Relaxed structures from a DFT study of Pd on Bi's site in Bi2Se3 (R-3m)

They can include metastable forms and reference structures, such as a clean host or a free molecule. Learned potentials proposed many of the starting structures, and made any amorphous part.

A periodic cell (Bi37PdSe57, charge +1), relaxed in r2SCAN+rVV10:
95
Lattice="-4.1447 9.5717 -9.76 -14.5063 3.5894 0 -4.1447 11.9646 9.76" pbc="T T T"
Se -4.151 9.578 -9.747
Bi -16.577 11.958 -7.812
Bi -12.432 11.972 -7.806
Bi -8.29 11.955 -7.805
Se -4.14 7.17 -6.259
Se -14.506 10.76 -6.263
Se -10.364 10.756 -6.258
Se -6.215 10.76 -6.256
Se -16.571 14.356 -6.257
Se -8.283 14.363 -6.273
Se -12.41 14.381 -6.246
Se -10.358 5.975 -3.482
Se -6.204 5.974 -3.481
Se -16.576 9.558 -3.488
Se -12.423 9.561 -3.479
Se -8.282 9.572 -3.48
Se -4.133 9.565 -3.497
Se -10.303 13.129 -3.451
Se -14.476 13.157 -3.483
Se -6.22 13.152 -3.482
Se -16.557 16.745 -3.492
Se -12.438 16.731 -3.461
Se -8.311 16.749 -3.478
Bi -16.558 11.952 -1.957
Bi -18.642 15.561 -1.955
Bi -14.481 15.559 -1.953
Bi -12.426 4.772 -1.924
Bi -8.294 4.782 -1.918
Bi -4.137 4.775 -1.939
Bi -14.489 8.354 -1.932
Bi -10.357 8.358 -1.915
Bi -6.213 8.367 -1.949
Bi -12.423 11.934 -1.894
Bi -8.285 11.959 -1.937
Bi -10.337 15.554 -1.879
Bi -6.219 15.564 -1.92
Bi -8.288 19.146 -1.927
Bi -16.587 19.157 -1.932
Bi -12.434 19.167 -1.902
Se -10.352 3.587 0.013
Se -6.205 3.605 0.017
Se -2.071 3.596 0.011
Se -12.43 7.172 0.007
Se -8.278 7.18 0.004
Se -14.49 10.747 -0.012
Se -10.34 10.761 0.018
Se -12.451 14.347 0.012
Se -8.292 14.334 0.022
Se -18.654 17.944 -0.016
Se -14.528 17.932 -0.004
Se -10.362 17.93 0.015
Se -20.733 21.528 0.007
Se -16.577 21.539 0.002
Se -12.445 21.522 0.018
Se -4.131 7.404 0.139
Se -6.012 10.651 0.139
Se -16.761 14.24 0.127
Pd -4.143 9.567 1.599
Bi -6.19 5.999 1.915
Bi -16.599 9.583 1.919
Bi -8.259 9.575 1.924
Bi -6.209 13.12 1.918
Bi -14.538 13.163 1.918
Bi -16.59 16.713 1.909
Bi -18.658 20.318 1.949
Bi -14.508 5.988 1.956
Bi -10.35 5.981 1.955
Bi -12.429 9.562 1.965
Bi -10.386 13.15 1.968
Bi -12.437 16.745 1.952
Bi -8.281 16.733 1.956
Bi -14.526 20.319 1.956
Bi -10.361 20.332 1.951
Se -5.876 8.567 3.185
Se -16.914 12.151 3.183
Se -18.651 15.161 3.184
Se -14.514 8.399 3.511
Se -10.327 8.367 3.515
Se -12.475 11.953 3.515
Se -8.282 11.963 3.492
Se -14.526 15.54 3.483
Se -6.196 15.521 3.506
Se -10.37 15.552 3.509
Se -16.607 19.104 3.506
Se -12.44 19.137 3.504
Se -14.538 10.781 6.26
Se -10.356 10.784 6.285
Se -6.228 10.77 6.281
Se -16.589 14.348 6.268
Se -12.437 14.355 6.283
Se -8.286 14.409 6.305
Se -18.65 17.902 6.268
Bi -14.518 13.167 7.834
Bi -10.381 13.166 7.859
Bi -6.199 13.153 7.86

A periodic cell (Bi37PdSe57, charge -3), relaxed in r2SCAN+rVV10:
95
Lattice="-4.1447 9.5717 -9.76 -14.5063 3.5894 0 -4.1447 11.9646 9.76" pbc="T T T"
Se -4.144 9.565 -9.744
Bi -16.582 11.97 -7.822
Bi -12.425 12.012 -7.808
Bi -8.294 11.989 -7.823
Se -4.148 7.173 -6.276
Se -14.506 10.778 -6.269
Se -10.368 10.779 -6.272
Se -6.225 10.779 -6.273
Se -12.465 14.345 -6.25
Se -16.589 14.363 -6.276
Se -8.291 14.32 -6.194
Se -6.227 5.978 -3.47
Se -16.569 9.573 -3.467
Se -8.327 9.596 -3.475
Se -4.145 9.592 -3.47
Se -14.488 13.186 -3.47
Se -10.387 13.166 -3.454
Se -12.444 16.752 -3.451
Se -8.277 16.751 -3.47
Se -10.356 5.992 -3.447
Se -12.44 9.578 -3.446
Se -6.202 13.157 -3.444
Se -16.584 16.739 -3.438
Bi -12.435 4.804 -1.9
Bi -8.263 4.801 -1.886
Bi -4.137 4.788 -1.913
Bi -14.517 8.385 -1.881
Bi -10.345 8.402 -1.892
Bi -6.204 8.402 -1.891
Bi -16.567 11.989 -1.891
Bi -12.424 11.981 -1.899
Bi -18.645 15.53 -1.851
Bi -10.386 15.527 -1.916
Bi -6.233 15.543 -1.907
Bi -16.566 19.134 -1.897
Bi -12.445 19.107 -1.916
Bi -8.303 19.145 -1.92
Bi -8.239 11.935 -1.841
Bi -14.562 15.517 -1.844
Se -4.144 7.198 -0.182
Se -10.367 3.59 0.015
Se -6.212 3.583 -0.002
Se -2.088 3.594 0.009
Se -12.443 7.183 0.015
Se -8.271 7.179 0.016
Se -14.535 10.775 0.033
Se -10.367 10.774 0.008
Se -6.225 10.758 -0.026
Se -16.583 14.342 -0.002
Se -12.41 14.364 0.022
Se -8.291 14.372 0.003
Se -18.652 17.95 0.025
Se -14.485 17.963 0.019
Se -10.357 17.956 0.026
Se -20.72 21.538 0.02
Se -16.581 21.533 0.015
Se -12.429 21.546 0.026
Bi -14.515 6.029 1.944
Bi -10.349 13.134 1.925
Bi -12.465 16.73 1.923
Bi -8.28 16.716 1.925
Bi -14.531 20.326 1.934
Bi -10.367 20.337 1.928
Bi -10.328 5.982 1.963
Bi -8.181 9.546 2.001
Bi -12.445 9.564 1.955
Bi -14.61 13.134 1.985
Bi -6.117 13.062 1.991
Bi -16.686 16.652 1.989
Bi -18.653 20.334 1.953
Bi -6.1 6.176 2.055
Pd -4.167 8.218 2.107
Bi -16.679 9.758 2.056
Se -14.479 8.364 3.508
Se -10.349 8.378 3.487
Se -8.271 11.946 3.513
Se -12.428 11.966 3.48
Se -18.649 15.492 3.454
Se -14.521 15.545 3.51
Se -10.363 15.539 3.478
Se -6.215 15.544 3.486
Se -16.582 19.143 3.49
Se -12.443 19.139 3.484
Se -6.224 8.444 3.618
Se -16.568 12.04 3.596
Se -14.492 10.764 6.311
Se -10.365 10.754 6.305
Se -6.203 10.774 6.303
Se -8.288 14.322 6.288
Se -16.57 14.372 6.304
Se -12.429 14.359 6.311
Se -18.649 17.963 6.309
Bi -14.503 13.159 7.856
Bi -10.35 13.178 7.881
Bi -6.221 13.181 7.874

A periodic cell (Bi37PdSe57, charge -2, atomic moments summing to 0.8 μB), relaxed in r2SCAN+rVV10:
95
Lattice="-4.1447 9.5717 -9.76 -14.5063 3.5894 0 -4.1447 11.9646 9.76" pbc="T T T"
Se -18.645 13.157 -9.745
Bi -16.586 11.973 -7.826
Bi -12.422 11.991 -7.829
Bi -8.292 11.986 -7.843
Se -4.15 7.182 -6.265
Se -14.494 10.791 -6.267
Se -10.354 10.783 -6.278
Se -6.227 10.778 -6.277
Se -16.59 14.364 -6.268
Se -12.411 14.378 -6.263
Se -8.284 14.378 -6.267
Se -10.359 5.985 -3.476
Se -6.221 5.995 -3.485
Se -16.557 9.592 -3.48
Se -12.421 9.581 -3.468
Se -8.272 9.585 -3.451
Se -4.133 9.578 -3.454
Se -8.291 16.737 -3.47
Se -10.294 13.122 -3.417
Se -6.208 13.145 -3.437
Se -14.496 13.168 -3.446
Se -16.579 16.725 -3.436
Se -12.47 16.696 -3.428
Bi -12.442 4.788 -1.93
Bi -8.27 4.787 -1.929
Bi -4.133 4.859 -1.892
Bi -14.508 8.369 -1.922
Bi -10.347 8.381 -1.914
Bi -6.19 8.38 -1.884
Bi -16.565 11.969 -1.883
Bi -12.401 11.955 -1.887
Bi -18.641 15.535 -1.853
Bi -10.356 15.519 -1.88
Bi -6.228 15.549 -1.9
Bi -16.58 19.136 -1.907
Bi -12.453 19.097 -1.915
Bi -8.307 19.134 -1.934
Bi -8.211 11.927 -1.828
Bi -14.554 15.51 -1.845
Se -4.139 7.117 -0.064
Se -10.363 3.585 0.001
Se -6.21 3.568 -0.027
Se -2.071 3.569 -0.022
Se -12.429 7.174 0.01
Se -8.293 7.163 -0.003
Se -14.487 10.767 0.018
Se -10.357 10.758 0.019
Se -12.421 14.349 0.035
Se -8.296 14.356 0.029
Se -18.658 17.946 0.035
Se -10.371 17.942 0.024
Se -14.505 17.954 0.017
Se -20.722 21.531 0.024
Se -16.589 21.532 0.018
Se -12.424 21.538 -0.001
Se -6.043 10.655 0.146
Se -16.737 14.257 0.143
Pd -4.142 9.57 1.763
Bi -14.521 6.003 1.928
Bi -6.178 6.06 1.943
Bi -16.603 9.648 1.945
Bi -14.525 20.333 1.932
Bi -10.369 20.335 1.93
Bi -10.351 5.988 1.958
Bi -12.417 9.563 1.977
Bi -8.189 9.551 1.965
Bi -14.598 13.135 1.965
Bi -10.357 13.129 1.971
Bi -6.135 13.108 2.034
Bi -16.673 16.697 2.027
Bi -12.471 16.726 1.95
Bi -8.288 16.728 1.951
Bi -18.651 20.347 1.957
Se -5.966 8.49 3.269
Se -16.827 12.087 3.268
Se -10.338 8.349 3.515
Se -14.52 8.391 3.499
Se -12.446 11.942 3.517
Se -8.269 11.922 3.527
Se -14.532 15.535 3.524
Se -10.371 15.54 3.506
Se -18.651 15.59 3.543
Se -6.225 15.568 3.518
Se -12.442 19.144 3.492
Se -16.571 19.168 3.51
Se -8.29 14.277 6.244
Se -10.376 10.723 6.283
Se -6.214 10.719 6.27
Se -14.525 10.761 6.285
Se -16.583 14.349 6.278
Se -12.435 14.347 6.273
Se -18.643 17.959 6.267
Bi -14.505 13.158 7.836
Bi -10.328 13.162 7.811
Bi -6.244 13.156 7.798

A periodic cell (Bi37PdSe57, atomic moments summing to 0.8 μB), relaxed in r2SCAN+rVV10:
95
Lattice="-4.1447 9.5717 -9.76 -14.5063 3.5894 0 -4.1447 11.9646 9.76" pbc="T T T"
Se -4.147 9.574 -9.752
Bi -16.581 11.969 -7.824
Bi -12.429 11.983 -7.82
Bi -8.291 11.964 -7.826
Se -4.143 7.178 -6.266
Se -14.501 10.776 -6.269
Se -10.359 10.767 -6.273
Se -6.219 10.767 -6.269
Se -16.576 14.362 -6.265
Se -12.399 14.388 -6.265
Se -8.282 14.367 -6.285
Se -10.36 5.98 -3.486
Se -6.211 5.982 -3.488
Se -16.57 9.571 -3.492
Se -12.423 9.57 -3.48
Se -8.275 9.574 -3.472
Se -4.131 9.572 -3.487
Se -6.217 13.147 -3.466
Se -14.478 13.159 -3.471
Se -16.565 16.736 -3.473
Se -12.457 16.716 -3.454
Se -8.309 16.743 -3.475
Se -10.291 13.123 -3.442
Bi -12.435 4.777 -1.932
Bi -8.288 4.782 -1.93
Bi -4.136 4.815 -1.915
Bi -14.498 8.354 -1.94
Bi -10.354 8.365 -1.92
Bi -6.198 8.362 -1.929
Bi -16.568 11.949 -1.935
Bi -12.42 11.938 -1.893
Bi -8.275 11.951 -1.913
Bi -10.336 15.542 -1.87
Bi -18.642 15.553 -1.922
Bi -14.491 15.551 -1.931
Bi -6.224 15.561 -1.912
Bi -12.446 19.146 -1.908
Bi -8.298 19.146 -1.933
Bi -16.584 19.153 -1.922
Se -10.357 3.587 0.003
Se -6.207 3.593 -0.006
Se -2.069 3.585 -0.009
Se -12.431 7.173 0.001
Se -8.282 7.177 -0.005
Se -4.13 7.219 -0.002
Se -14.486 10.752 -0.009
Se -10.341 10.759 0.018
Se -12.446 14.346 0.018
Se -8.305 14.347 0.018
Se -18.66 17.948 0
Se -14.517 17.945 -0.005
Se -10.368 17.933 0.013
Se -20.731 21.529 0.01
Se -16.583 21.537 0.005
Se -12.439 21.527 0.002
Se -6 10.643 0.163
Se -16.777 14.235 0.154
Pd -4.142 9.59 1.644
Bi -14.511 5.995 1.94
Bi -6.172 6.024 1.896
Bi -16.613 9.603 1.898
Bi -8.23 9.574 1.931
Bi -14.566 13.161 1.926
Bi -12.451 16.741 1.948
Bi -18.655 20.336 1.947
Bi -14.527 20.325 1.94
Bi -10.363 20.336 1.939
Bi -10.347 5.986 1.952
Bi -12.425 9.561 1.968
Bi -10.381 13.143 1.969
Bi -6.18 13.125 1.967
Bi -16.625 16.718 1.956
Bi -8.285 16.733 1.953
Se -5.88 8.552 3.192
Se -16.913 12.14 3.188
Se -18.652 15.355 3.327
Se -14.523 8.4 3.494
Se -10.325 8.36 3.512
Se -12.476 11.948 3.513
Se -8.28 11.95 3.502
Se -14.531 15.539 3.494
Se -10.374 15.549 3.504
Se -6.207 15.545 3.512
Se -16.596 19.134 3.508
Se -12.441 19.141 3.494
Se -6.226 10.746 6.268
Se -14.537 10.774 6.268
Se -10.367 10.761 6.277
Se -16.588 14.346 6.267
Se -12.439 14.353 6.272
Se -8.29 14.355 6.275
Se -18.649 17.917 6.255
Bi -14.514 13.165 7.832
Bi -10.358 13.168 7.826
Bi -6.224 13.154 7.818

A periodic cell (Bi19PdSe30, charge -3), relaxed in r2SCAN+rVV10 with forces of up to 0.16 eV/Å left:
50
Lattice="-10.3616 3.5894 0 -4.1447 -4.7858 -9.76 -6.217 -5.9823 9.76" pbc="T T T"
Bi -12.433 -2.437 -7.852
Bi -8.304 -2.367 -7.831
Se -14.514 -3.562 -6.283
Se -10.371 -3.578 -6.295
Se -6.199 -3.522 -6.298
Se -12.448 0.006 -6.315
Se -16.559 -4.771 -3.478
Se -12.422 -4.754 -3.462
Se -14.492 -1.186 -3.479
Se -6.228 -1.211 -3.457
Se -8.307 -4.759 -3.432
Se -10.37 -1.195 -3.438
Bi -18.661 -5.986 -1.948
Bi -10.372 -5.958 -1.894
Bi -6.197 -5.951 -1.906
Bi -14.517 -5.907 -1.88
Bi -12.409 -2.351 -1.881
Bi -4.154 -2.395 -1.879
Bi -10.39 1.162 -1.852
Bi -8.211 -2.407 -1.798
Se -14.543 -3.613 -0.057
Se -10.321 -10.716 -0.026
Se -16.582 -7.185 -0.024
Se -12.455 -7.158 0.006
Se -8.287 -7.137 -0.008
Se -10.367 -3.573 0.015
Se -6.17 -3.628 -0.006
Se -8.273 -0.015 0.021
Se -4.165 -0.002 0.023
Se -12.419 0.057 -0.039
Bi -10.357 -8.295 1.916
Bi -16.591 -4.715 1.944
Bi -2.087 -1.164 1.919
Bi -12.513 -4.582 1.964
Bi -10.536 -1.215 1.98
Bi -8.19 -4.781 2.051
Bi -6.123 -1.42 2.089
Pd -4.737 -4.283 2.732
Se -12.847 -2.108 3.207
Se -6.267 -6.037 3.54
Se -14.532 -5.937 3.488
Se -10.395 -5.92 3.466
Se -8.359 -2.38 3.556
Se -3.977 -2.162 3.641
Se -8.302 -7.192 6.314
Se -14.47 -3.563 6.264
Se -10.388 -3.62 6.272
Se -6.23 -3.57 6.276
Bi -12.466 -4.766 7.839
Bi -8.331 -4.765 7.831

A periodic cell (Bi19PdSe30, charge -2, atomic moments summing to 0.8 μB), relaxed in r2SCAN+rVV10:
50
Lattice="-10.3616 3.5894 0 -4.1447 -4.7858 -9.76 -6.217 -5.9823 9.76" pbc="T T T"
Bi -12.428 -2.379 -7.831
Bi -8.253 -2.387 -7.834
Se -14.508 -3.612 -6.267
Se -10.334 -3.567 -6.3
Se -6.181 -3.588 -6.298
Se -12.376 0.03 -6.298
Se -16.564 -4.792 -3.465
Se -12.399 -4.801 -3.466
Se -14.471 -1.223 -3.479
Se -10.363 -1.216 -3.462
Se -6.188 -1.204 -3.473
Se -8.245 -4.789 -3.441
Bi -18.642 -6.017 -1.919
Bi -10.32 -5.985 -1.914
Bi -6.15 -5.985 -1.886
Bi -14.479 -5.92 -1.863
Bi -12.378 -2.386 -1.896
Bi -4.1 -2.401 -1.928
Bi -10.409 1.132 -1.857
Bi -8.191 -2.413 -1.849
Se -16.561 -7.174 0.016
Se -12.402 -7.218 -0.027
Se -8.236 -7.182 0.008
Se -14.461 -3.623 -0.019
Se -10.305 -3.601 0.005
Se -6.172 -3.567 -0.025
Se -12.437 -0.021 -0.002
Se -8.3 0.021 -0.014
Se -4.105 -0.004 -0.009
Se -10.341 3.565 0.009
Bi -10.295 -8.387 1.925
Bi -12.341 -4.792 1.923
Bi -6.19 -1.201 1.894
Bi -8.071 -4.78 1.95
Bi -16.424 -4.659 1.955
Bi -10.41 -1.25 1.954
Bi -2.121 -1.262 1.954
Pd -14.134 -0.996 3.066
Se -10.26 -5.991 3.45
Se -5.915 -5.837 3.419
Se -14.428 -5.971 3.495
Se -12.315 -2.548 3.545
Se -8.241 -2.377 3.471
Se -4.22 -2.236 3.539
Se -8.268 -7.201 6.255
Se -14.493 -3.594 6.288
Se -10.328 -3.627 6.288
Se -6.188 -3.597 6.279
Bi -12.431 -4.756 7.817
Bi -8.283 -4.793 7.812

A periodic cell (Bi19PdSe30, charge +1), relaxed in HSE06:
50
Lattice="-10.3616 3.5894 0 -4.1447 -4.7858 -9.76 -6.217 -5.9823 9.76" pbc="T T T"
Bi -12.406 -2.389 -7.789
Bi -8.284 -2.412 -7.809
Se -14.512 -3.58 -6.307
Se -10.342 -3.615 -6.289
Se -6.234 -3.609 -6.285
Se -12.409 0.037 -6.274
Se -16.602 -4.807 -3.437
Se -12.466 -4.797 -3.416
Se -8.298 -4.798 -3.421
Se -14.506 -1.217 -3.443
Se -10.31 -1.224 -3.412
Se -6.231 -1.185 -3.424
Bi -18.668 -5.961 -1.879
Bi -14.532 -5.996 -1.917
Bi -10.374 -5.992 -1.873
Bi -6.235 -5.992 -1.924
Bi -12.445 -2.412 -1.909
Bi -8.309 -2.385 -1.913
Bi -4.146 -2.382 -1.937
Bi -10.353 1.23 -1.897
Se -16.591 -7.164 0.028
Se -12.443 -7.169 0.02
Se -8.3 -7.202 0.007
Se -10.343 -3.583 0.015
Se -8.304 -0.01 0.026
Se -4.163 -0.006 -0.002
Se -0.029 -0.004 0.016
Se -6.001 -3.707 0.134
Se -12.639 -0.108 0.144
Se -14.489 -3.352 0.159
Pd -14.5 -1.19 1.574
Bi -16.544 -4.773 1.92
Bi -12.447 -4.772 1.914
Bi -8.261 -4.77 1.918
Bi -10.397 -1.191 1.912
Bi -6.218 -1.248 1.906
Bi -2.069 -1.238 1.91
Bi -10.361 -8.361 1.988
Se -5.861 -5.775 3.135
Se -4.151 -2.792 3.133
Se -12.787 -2.194 3.137
Se -8.31 -2.402 3.447
Se -14.49 -5.966 3.454
Se -10.332 -5.942 3.488
Se -8.257 -7.169 6.317
Se -6.233 -3.59 6.347
Se -10.41 -3.533 6.336
Se -14.573 -3.636 6.35
Bi -12.455 -4.791 7.902
Bi -8.286 -4.77 7.881

A periodic cell (Bi19PdSe30, net moment 1 μB), relaxed in HSE06:
50
Lattice="-10.3616 3.5894 0 -4.1447 -4.7858 -9.76 -6.217 -5.9823 9.76" pbc="T T T"
Bi -12.436 -2.39 -7.826
Bi -8.296 -2.405 -7.827
Se -14.529 -3.591 -6.317
Se -10.359 -3.591 -6.307
Se -6.236 -3.591 -6.302
Se -12.413 0.037 -6.316
Se -16.608 -4.802 -3.444
Se -12.462 -4.804 -3.438
Se -8.299 -4.798 -3.423
Se -14.502 -1.223 -3.442
Se -10.308 -1.24 -3.395
Se -6.241 -1.22 -3.423
Bi -18.691 -5.973 -1.889
Bi -14.541 -5.964 -1.902
Bi -10.384 -5.995 -1.902
Bi -6.226 -6.006 -1.918
Bi -12.454 -2.431 -1.894
Bi -8.303 -2.399 -1.897
Bi -4.153 -2.403 -1.921
Bi -10.353 1.215 -1.88
Se -16.599 -7.181 0
Se -12.449 -7.187 -0.006
Se -8.303 -7.199 -0.011
Se -14.497 -3.564 -0.002
Se -10.353 -3.602 0.006
Se -8.33 -0.009 0.015
Se -4.173 -0.01 -0.009
Se -0.016 0 -0.009
Se -6.001 -3.719 0.157
Se -12.661 -0.132 0.161
Pd -14.508 -1.177 1.618
Bi -16.538 -4.75 1.891
Bi -12.46 -4.755 1.891
Bi -8.24 -4.777 1.92
Bi -10.419 -1.205 1.909
Bi -6.199 -1.246 1.939
Bi -2.115 -1.238 1.935
Bi -10.368 -8.358 1.954
Se -5.875 -5.794 3.142
Se -12.779 -2.219 3.142
Se -4.152 -2.587 3.27
Se -14.503 -5.966 3.435
Se -10.345 -5.957 3.457
Se -8.309 -2.412 3.454
Se -8.282 -7.203 6.325
Se -14.587 -3.638 6.342
Se -10.42 -3.606 6.316
Se -6.25 -3.6 6.322
Bi -8.321 -4.78 7.846
Bi -12.451 -4.796 7.878

A periodic cell (Bi19PdSe30, charge -1), relaxed in HSE06:
50
Lattice="-10.3616 3.5894 0 -4.1447 -4.7858 -9.76 -6.217 -5.9823 9.76" pbc="T T T"
Bi -12.467 -2.382 -7.86
Bi -8.303 -2.383 -7.848
Se -12.416 0.065 -6.351
Se -14.536 -3.592 -6.304
Se -10.382 -3.532 -6.324
Se -6.206 -3.535 -6.325
Se -16.627 -4.788 -3.462
Se -12.434 -4.799 -3.466
Se -8.29 -4.754 -3.399
Se -6.25 -1.266 -3.405
Se -14.484 -1.224 -3.441
Se -10.288 -1.248 -3.359
Bi -14.546 -5.976 -1.952
Bi -18.71 -5.981 -1.891
Bi -10.398 -5.994 -1.923
Bi -6.215 -6.005 -1.913
Bi -12.447 -2.431 -1.879
Bi -4.145 -2.425 -1.896
Bi -8.286 -2.409 -1.846
Bi -10.334 1.205 -1.845
Se -14.499 -3.778 -0.156
Se -12.458 -7.201 -0.051
Se -16.594 -7.196 -0.033
Se -8.285 -7.183 -0.035
Se -10.366 -3.614 0.01
Se -8.342 0.01 0.044
Se -4.173 -0.018 -0.006
Se -5.968 -3.729 0.189
Se -12.681 -0.162 0.186
Pd -14.506 -1.229 1.594
Bi -10.367 -8.337 1.908
Bi -8.202 -4.767 1.92
Bi -16.54 -4.737 1.865
Bi -12.462 -4.748 1.873
Bi -10.429 -1.2 1.911
Bi -6.142 -1.233 2.032
Bi -2.182 -1.229 2.024
Se -5.859 -5.808 3.119
Se -12.793 -2.239 3.113
Se -14.513 -5.96 3.422
Se -10.35 -5.959 3.424
Se -8.3 -2.419 3.475
Se -4.15 -2.171 3.608
Se -8.279 -7.248 6.335
Se -10.438 -3.763 6.25
Se -14.591 -3.644 6.342
Se -6.259 -3.611 6.301
Bi -8.348 -4.806 7.813
Bi -12.44 -4.82 7.864
Se -6.23 -5.972 9.734

A periodic cell (Bi19PdSe30, charge -2, net moment 1 μB), relaxed in HSE06:
50
Lattice="-10.3616 3.5894 0 -4.1447 -4.7858 -9.76 -6.217 -5.9823 9.76" pbc="T T T"
Bi -12.466 -2.397 -7.881
Bi -8.299 -2.373 -7.869
Se -12.436 0.039 -6.362
Se -14.535 -3.597 -6.328
Se -10.375 -3.544 -6.349
Se -6.222 -3.549 -6.348
Se -16.621 -4.788 -3.452
Se -12.434 -4.797 -3.463
Se -8.293 -4.769 -3.414
Se -6.235 -1.258 -3.419
Se -14.506 -1.213 -3.449
Se -10.311 -1.239 -3.364
Bi -18.712 -6.004 -1.906
Bi -10.393 -5.989 -1.93
Bi -6.209 -5.992 -1.907
Bi -14.542 -5.936 -1.922
Bi -12.434 -2.403 -1.882
Bi -4.149 -2.421 -1.893
Bi -8.236 -2.426 -1.829
Bi -10.394 1.16 -1.825
Se -12.453 -7.204 -0.058
Se -14.511 -3.719 -0.125
Se -16.595 -7.2 -0.047
Se -8.295 -7.184 -0.036
Se -10.375 -3.603 -0.017
Se -8.314 0.008 0.01
Se -4.163 -0.007 -0.015
Se -6.04 -3.691 0.124
Se -12.606 -0.12 0.115
Pd -14.506 -1.212 1.669
Bi -10.374 -8.347 1.893
Bi -8.192 -4.791 1.924
Bi -16.556 -4.709 1.892
Bi -12.446 -4.724 1.895
Bi -10.435 -1.226 1.908
Bi -6.152 -1.248 1.984
Bi -2.173 -1.245 1.973
Se -5.974 -5.862 3.184
Se -12.672 -2.284 3.164
Se -14.51 -5.952 3.415
Se -10.355 -5.969 3.414
Se -8.282 -2.421 3.454
Se -4.149 -2.228 3.525
Se -8.287 -7.244 6.329
Se -10.418 -3.719 6.261
Se -14.589 -3.638 6.344
Se -6.248 -3.604 6.293
Bi -12.461 -4.797 7.84
Bi -8.35 -4.798 7.797
Se -6.229 -5.974 9.73

A periodic cell (Bi19PdSe30, charge -3), relaxed in HSE06:
50
Lattice="-10.3616 3.5894 0 -4.1447 -4.7858 -9.76 -6.217 -5.9823 9.76" pbc="T T T"
Bi -12.452 -2.362 -7.884
Bi -8.292 -2.356 -7.874
Se -14.524 -3.58 -6.357
Se -6.245 -3.56 -6.375
Se -10.37 -3.546 -6.375
Se -12.492 -0.011 -6.361
Se -16.598 -4.769 -3.454
Se -12.423 -4.795 -3.457
Se -14.543 -1.174 -3.457
Se -8.335 -4.757 -3.434
Se -10.363 -1.159 -3.448
Se -6.224 -1.209 -3.42
Bi -18.669 -5.987 -1.92
Bi -14.524 -5.98 -1.942
Bi -10.368 -5.95 -1.909
Bi -6.215 -5.95 -1.902
Bi -12.419 -2.358 -1.93
Bi -4.166 -2.397 -1.888
Bi -10.425 1.163 -1.872
Bi -8.252 -2.394 -1.848
Se -14.502 -3.579 -0.21
Se -12.404 0.005 -0.065
Se -8.29 0.035 -0.061
Se -16.585 -7.161 -0.046
Se -12.469 -7.169 -0.047
Se -8.28 -7.154 -0.002
Se -10.406 -3.565 -0.033
Se -6.258 -3.572 -0.05
Se -4.151 0.02 -0.019
Bi -10.361 -8.355 1.899
Bi -6.151 -1.26 1.934
Bi -2.177 -1.258 1.919
Bi -10.426 -1.213 1.914
Bi -8.214 -4.819 1.975
Bi -16.483 -4.585 1.991
Bi -12.515 -4.593 1.98
Pd -14.571 -2.542 2.077
Se -10.357 -5.971 3.4
Se -8.276 -2.378 3.431
Se -4.147 -2.359 3.37
Se -14.496 -5.972 3.465
Se -12.398 -2.312 3.476
Se -6.267 -5.936 3.566
Se -8.335 -7.196 6.335
Se -14.498 -3.553 6.295
Se -10.359 -3.619 6.29
Se -6.231 -3.573 6.313
Bi -8.31 -4.762 7.842
Bi -12.489 -4.744 7.839
Se -6.208 -5.95 9.714

A periodic cell (Bi19PdSe30, charge -2, net moment 1 μB), relaxed in HSE06:
50
Lattice="-10.3616 3.5894 0 -4.1447 -4.7858 -9.76 -6.217 -5.9823 9.76" pbc="T T T"
Bi -12.467 -2.392 -7.867
Bi -8.307 -2.374 -7.87
Se -14.541 -3.594 -6.321
Se -6.227 -3.557 -6.347
Se -10.375 -3.549 -6.341
Se -12.439 0.043 -6.342
Se -16.617 -4.782 -3.452
Se -12.435 -4.794 -3.456
Se -8.311 -4.774 -3.415
Se -6.238 -1.264 -3.413
Se -14.504 -1.224 -3.446
Se -10.299 -1.237 -3.358
Bi -18.714 -6.005 -1.906
Bi -10.391 -5.99 -1.92
Bi -6.208 -5.994 -1.901
Bi -14.545 -5.945 -1.918
Bi -12.427 -2.412 -1.873
Bi -4.146 -2.432 -1.903
Bi -8.236 -2.446 -1.82
Bi -10.402 1.141 -1.804
Se -14.517 -3.702 -0.132
Se -10.364 -10.75 -0.018
Se -16.594 -7.208 -0.044
Se -12.463 -7.205 -0.047
Se -8.297 -7.178 -0.023
Se -10.379 -3.608 -0.008
Se -8.309 0.014 0.009
Se -4.164 0 -0.016
Se -6.059 -3.689 0.133
Se -12.578 -0.113 0.108
Pd -14.485 -1.185 1.756
Bi -10.379 -8.345 1.902
Bi -8.179 -4.795 1.929
Bi -16.555 -4.712 1.911
Bi -12.436 -4.725 1.935
Bi -10.438 -1.228 1.928
Bi -6.164 -1.254 1.983
Bi -2.177 -1.239 1.962
Se -5.981 -5.881 3.219
Se -12.638 -2.296 3.231
Se -10.362 -5.964 3.44
Se -14.513 -5.949 3.439
Se -8.274 -2.417 3.466
Se -4.149 -2.256 3.505
Se -8.301 -7.245 6.335
Se -10.413 -3.718 6.257
Se -14.597 -3.633 6.346
Se -6.241 -3.605 6.295
Bi -12.47 -4.791 7.838
Bi -8.359 -4.787 7.805
